{"compound": "shandite Co3Sn2S2", "system": "-1.5% biaxial strain parallel to (10-10), zero out-of-plane strain", "method": "vdW-DF2", "density of states within about 0.2 eV of the Fermi level [states/eV per atom]": 0.447, "spin polarisation near the Fermi level [%]": 45.95, "largest spin moment on one atom [μB]": 0.345, "expt.": "unstrained Co3Sn2S2 (rhombohedral shandite, R-3m): ordered moment 0.3 μB (for Co, earlier transport measurements as cited)"}
{"compound": "VFe3", "space_group": "Pm-3n, cubic", "method": "PBEsol", "remark": "doubtful", "density of states within about 0.2 eV of the Fermi level [states/eV per atom]": 0.702, "spin polarisation near the Fermi level [%]": 21.29, "shear modulus (Hill average) [GPa]": 91.39, "Young's modulus (Hill average) [GPa]": 239.0, "elastic constant C11 [GPa]": 433.2, "elastic constant C12 [GPa]": 93.72}